Zn3As2 (R-3c)
functional: vdW-DF2
density of states within about 0.2 eV of the Fermi energy: 0.059 states/eV per atom

BaCu2S4 (#88)
functional: DFT (r2SCAN)
density of states within about 0.4 eV of the Fermi energy: 0.362 states/eV per atom

C12H10As2Te2 (#1)
functional: DFT (LDA)
calculated E_g^dir: 0.994 eV

Ca4SbBr5 (#12), uniaxial [010] strain of +3%, laterally clamped
functional: HISS
remark: doubtful
harmonic average of the effective mass of holes over crystal directions: 0.636 m_e

Ga3AlTeSe3 (#156), (0001) in-plane biaxial strain of +1.5%, no out-of-plane cell relaxation
functional: r²SCANh
calculated VBM–CBM gap: 1.21 eV

Ta4SnC2As (P-6m2)
functional: MS-B86bl
formation enthalpy: -0.49 eV per atom

Hg3ZnS2Te2 (#156)
functional: SevenNet-l3i5+D3(BJ) (machine-learned potential)
formation enthalpy: -0.22 eV per atom

Pb3S2Te (P63mc)
functional: DFT-PBEsol
harmonic average of the effective mass of holes over crystal directions: 0.441 m_e

Cs3LiPd2H4 (Amm2)
functional: DFT-PBEsol
remark: without LO-TO splitting
highest phonon wavenumber at q = 0 (without LO–TO splitting): 1772 cm⁻¹

ordered Ge0.125Si0.875 (#166)
functional: GFN1-xTB (tight binding)
density of states within about 0.2 eV of the Fermi energy: 0.704 states/eV per atom

Rb2MgIBr3 (Immm)
functional: DFT (r2SCAN)
conduction-band effective mass: 0.38 m_e

Ta2MoS4Te2 (#156)
functional: GAM
density of states within about 0.2 eV of the Fermi energy: 0.695 states/eV per atom

molybdic oxide (#63)
functional: M06
calculated VBM–CBM gap: 2.02 eV
measured: MoO3 (Pnma): band gap 2.8 eV (powder, diffuse reflectance)

Au7Co (#225)
functional: hybrid DFT (HSE06)
remark: not the ground state
density of states within about 0.2 eV of the Fermi energy: 0.270 states/eV per atom
spin polarization near the Fermi level: 0.03 %
largest atomic spin magnetic moment: 2.112 μB

In3Al4P4As3 (#160), under 6 GPa pressure
functional: DFT (r2SCAN)
harmonic average of the effective mass of holes over crystal directions: 0.291 m_e

ordered Mg1.5Zn0.5Au (#65), uniaxial [010] strain of -3%, laterally clamped
functional: DFT (r2SCAN)
calculated VBM–CBM gap: 0.00 eV

Hf2SnS4Se2 (P3m1)
functional: rev-vdW-DF2
conduction-band effective mass: 0.46 m_e

In3TeSeS2 (#2), ordered P-1 structure with 60% unlike-atom pairs
functional: DFT (LDA)
remark: doubtful: it includes the strain energy of another functional's geometry
energy relative to the P-1 ordering with 80% unlike pairs: 2.290 meV/atom

FrCs3H4O4 (#1), ordered P1 structure with 45% unlike-atom pairs
functional: hybrid DFT (HSE06)
density ρ: 4.825 g/cm3
mean NN distance: 1.657 Å
lattice parameter a: 7.758 Å
cell length b: 7.761 Å
cell parameter along the c axis: 8.863 Å

Si2HCl5 (#14), uniaxial [001] strain of +3.6%, laterally clamped
functional: HSE06+D3
calculated VBM–CBM gap: 6.16 eV

CaLaNi2Pb2 (#164)
functional: DFT-PBEsol
density of states within about 0.2 eV of the Fermi energy: 0.719 states/eV per atom
G_VRH: 29.21 GPa
Hill-averaged Young's modulus: 76.45 GPa
elastic modulus C11: 130.3 GPa
elastic modulus C12: 78.92 GPa
elastic modulus C13: 46.36 GPa

Heusler-type trimanganese silicide, -0.5% strain applied along the [111] axis
functional: MACE-MPA-0 (machine-learned potential)
volume per atom: 10.8 Å³/atom
measured: unstrained Mn3Si (Fm-3m): volume 11.71 Å³/atom (diffraction)

GeIn2S4 (#119)
functional: optB88-vdW
calculated VBM–CBM gap: 0.00 eV

Nd2Co2Al (Immm), at 5 GPa
functional: DFT (r2SCAN)
density of states within about 0.2 eV of the Fermi energy: 0.876 states/eV per atom
spin polarization near the Fermi level: 25.75 %
largest atomic spin magnetic moment: 2.872 μB